{"formula": "delafossite CoPdO2", "sg": "R-3m", "xc": "rev-vdW-DF2", "single-crystal elastic constant C33 [GPa]": 541, "single-crystal elastic constant C44 [GPa]": 58.4, "single-crystal elastic constant C66 [GPa]": 97.8}
{"formula": "orthorhombic perovskite SmScO₃", "xc": "revTPSS", "single-crystal elastic constant C33 [GPa]": 282, "single-crystal elastic constant C44 [GPa]": 84.5, "single-crystal elastic constant C66 [GPa]": 104}
{"formula": "CaCu5-type LaNi₅", "xc": "optB86b-vdW", "single-crystal elastic constant C33 [GPa]": 276, "single-crystal elastic constant C44 [GPa]": 65.4, "single-crystal elastic constant C66 [GPa]": 50.2, "experiment": "C33 230 GPa (hexagonal), C44 59.9 GPa (hexagonal)"}
{"formula": "R-phase BiFeO₃", "xc": "r2SCAN+U", "single-crystal elastic constant C33 [GPa]": 158, "single-crystal elastic constant C44 [GPa]": 39.0, "single-crystal elastic constant C66 [GPa]": 54.5, "experiment": "C44 40 GPa (by acoustic pump-probe spectroscopy, on a single crystal)"}
{"formula": "rock-salt TmTe", "sg": "Fm3̄m", "case": "4f states included as valence states", "xc": "PBE+U", "single-crystal elastic constant C33 [GPa]": 89.6, "single-crystal elastic constant C44 [GPa]": 18.6, "single-crystal elastic constant C66 [GPa]": 18.6, "experiment": "C44 18.6 GPa"}
{"formula": "zinc-blende ZnSe", "sg": "F-43m", "xc": "OFR2", "single-crystal elastic constant C33 [GPa]": 89.9, "single-crystal elastic constant C44 [GPa]": 39.9, "single-crystal elastic constant C66 [GPa]": 39.9, "experiment": "C44 40.7 GPa (cubic, single crystal, 298 K)"}
{"formula": "tetragonal WSi2", "sg": "I4/mmm", "xc": "r2SCAN+D3", "single-crystal elastic constant C33 [GPa]": 608, "single-crystal elastic constant C44 [GPa]": 229, "single-crystal elastic constant C66 [GPa]": 228, "experiment": "C33 552.3 GPa, C44 211.6 GPa, C66 217.5 GPa"}
{"formula": "spinel Sn₃N₄", "sg": "Fd3̄m", "xc": "vdW-DF2", "single-crystal elastic constant C33 [GPa]": 198, "single-crystal elastic constant C44 [GPa]": 111, "single-crystal elastic constant C66 [GPa]": 111}
{"formula": "rock-salt HfN", "sg": "Fm-3m", "xc": "HSE06 hybrid DFT", "single-crystal elastic constant C33 [GPa]": 620, "single-crystal elastic constant C44 [GPa]": 131, "single-crystal elastic constant C66 [GPa]": 131, "experiment": "C44 150 GPa (295 K, neutron scattering)"}
{"formula": "ErPdBi", "sg": "F-43m", "xc": "r2SCAN+D4", "single-crystal elastic constant C33 [GPa]": 146, "single-crystal elastic constant C44 [GPa]": 46.6, "single-crystal elastic constant C66 [GPa]": 46.6}
{"formula": "scheelite-type BaMoO₄", "xc": "RPBE", "single-crystal elastic constant C33 [GPa]": 63.6, "single-crystal elastic constant C44 [GPa]": 19.9, "single-crystal elastic constant C66 [GPa]": 20.1}
{"formula": "ReB4", "sg": "P63/mmc", "xc": "r2SCAN+D3", "single-crystal elastic constant C33 [GPa]": 1080, "single-crystal elastic constant C44 [GPa]": 196, "single-crystal elastic constant C66 [GPa]": 244}